Within MACE-MPA-0 (machine-learned potential), VTa2CN2 (Amm2) is found to have a lowest optical phonon at the zone centre (negative if imaginary) of 53.60 cm⁻¹.

Within WC, the (010) facet of SnBa2 (Pnma) (5.5-Å-thick slab) is found to have an electron affinity of 1.8 eV.

Within DFT (PBE), a neutral Al vacancy (8-fold site) in Co4NiAl5 (P4/m) (30-atom cell) is found to have a density of states within about 0.4 eV of the Fermi level of 0.507 states/eV per atom, a spin polarisation near the Fermi level of 0.56 %, a net spin moment of the cell of 0.106 μB and a largest spin moment on one atom of 0.026 μB.

Within SevenNet-l3i5 (machine-learned potential), ReLiSrBaO6 (F-43m) (remark: doubtful: the cell and its end members may not have kept one structure) is found to have an energy of mixing from Ba2LiReO6 and Sr2LiReO6 in the Fm-3m structure of 9.021 meV/atom.

The (010) facet of Sn2MgO3 (P21/m) (6.0-Å-thick slab) was studied in HSE06@PBE, where its electron affinity equals 2.9 eV.

A sheet of GeCrTe3 (R-3) (2 layers) was studied in LDA+U, where its calculated band gap equals 0.3 eV. Experiment gives bulk GeCrTe3 (R-3) a band gap of 0.6 eV (indirect, approximate).

Within RPBE, Sb substituting for Sn (site 1 of 3) in Au2CuSn3 (P-3m1) (16.7% Sb) is found to have a density of states within about 0.4 eV of the Fermi level of 0.390 states/eV per atom.

The (11-20) surface of Ge3Si2C (P3m1) (7.4 Å film) was studied in PBE+D3 (remark: doubtful: the gap is so narrow that the bands may be crossed or inverted), where its calculated band gap equals 0.1 eV.

The (11-20) facet of ZnSnSeTe (R3m) (8.1-Å-thick slab) was studied in DFT (PBEsol), where its ionization energy equals 4.7 eV.

Within DFT (PBEsol), the (001) facet of NiPtV (C2/c) (4.3-Å-thick slab) is found to have a surface energy of 2.2 J/m2.

Within r2SCAN+D3(BJ), an ultrathin sheet of ordered In0.5Ga0.5Se (P3m1) (1-layer slab) (remark: doubtful) is found to have an electron affinity of 4.3 eV.

A sheet of WSeS (C2/m) (3 layers) was studied in PBE+D3(BJ), where its ionization energy equals 4.9 eV.

The (110) surface of TiNbRu2 (Fm-3m) (6.6 Å film) was studied in DFT-LDA, where its density of states within about 0.2 eV of the Fermi level equals 0.713 states/eV per atom.

A neutral S vacancy (site 3 of 4) in 6R-TaS2 (R3m) (24-atom cell, S-rich) was studied in r2SCAN+rVV10, where its defect formation energy equals 3.5 eV.

1T-PtSe2 (P-3m1) was studied in r2SCAN+rVV10, where its density of states within about 0.4 eV of the Fermi level equals 0.219 states/eV per atom.

Within rev-vdW-DF2, the (100) facet of ordered Zr0.5Ti0.5Si (Pmn21) (5.6-Å-thick slab) is found to have a work function of 4.1 eV.

The (100) facet of rutile GeO2 (P42/mnm) (11.1-Å-thick slab) was studied in DFT (PBEsol), where its calculated band gap equals 2.1 eV. Experimentally, bulk GeO2 (rutile, P42/mnm) has a band gap of 4.68 eV.

Within DFT (r2SCAN), the (11-20) surface of Ga5P4As (R3m) (5.8 Å film) is found to have a calculated smallest direct gap of 0.768 eV. Experiment gives GaP0.8As0.2 (alloy, F-43m) a smallest direct gap of 2.44 eV (polycrystal, 1e+17 carriers per cm³, 300 K, electroreflectance).

The (010) facet of BiSbSeTe2 (Cm) (8.5-Å-thick slab) was studied in DFT-LDA, where its electron affinity equals 4.5 eV.

Within SevenNet-l3i5 (machine-learned potential), Li5Bi (R32) is found to have a volume of 20 Å³/atom.

A neutral niobium-on-sodium antisite defect (Nb_Na) in ordered Na0.5Li0.5NbO3 (R3) (vs. pure elements, 40 atoms/cell) was studied in DFT (PBEsol), where its defect formation energy equals 1.9 eV.

Neutral interstitial potassium (K_i) in BaK3Se2Cl (P4/mmm) (calculated in a cell of 28 atoms) was studied in DFT (PBEsol), where its largest shift of a host atom equals 0.562 Å.

Within DFT (PBE), a sheet of CdZnCl4 is found to have a lattice constant a of 3.734 Å, a lattice constant b of 6.510 Å, a mean distance to the nearest neighbour of 2.525 Å, a height between the outermost atoms of 2.848 Å and a mean distance from Zn to its 6 nearest neighbours of 2.512 Å.

TaPtS3Se (Pm) was studied in PBE+D3(BJ), where its volume equals 19 Å³/atom.

An ultrathin sheet of WS2 (P63/mmc) (2-layer-thick film) was studied in DFT (r2SCAN), where its electron affinity equals 4.0 eV. Experimentally, WS2 (R3m) has an electron affinity of 3.62 eV (film, 1 layer, inverse photoemission with UPS).

Within PET-MAD-S 1.6 (machine-learned potential), In3PAsSb (Cm) is found to have an energy of formation of -0.3 eV/atom.

The (11-20) facet of Al3PAs2 (P3m1) (7.9-Å-thick slab) was studied in r2SCAN+D3(BJ) (remark: doubtful: it includes the strain energy of another functional's geometry), where its surface energy equals 1.0 J/m2.

Within DFT (PBE), the (010) facet of ordered NiGe0.5Si0.5 (P21/m) (6.9-Å-thick slab) is found to have a density of states within about 0.2 eV of the Fermi level of 0.450 states/eV per atom.

Within r2SCAN+rVV10, BiSrSbO6 (P312) is found to have an energy of formation of -1.8 eV/atom.

A sheet of Ni2SeTe (R3m) (4 layers) was studied in PBE+D3(BJ), where its density of states within about 0.2 eV of the Fermi level equals 0.740 states/eV per atom.

A (101) thin film of TlNi2S2 (film thickness ~7 Å) was studied in WC, where its density of states within about 0.2 eV of the Fermi level equals 0.924 states/eV per atom.

Within optB88-vdW, indium replacing silicon (In_Si) (site 1 of 5) in ordered WGe0.25Si1.75 (Amm2) (1 out of 21) (remark: doubtful: it includes the strain energy of another functional's geometry) is found to have a substitution energy of 1.9 eV.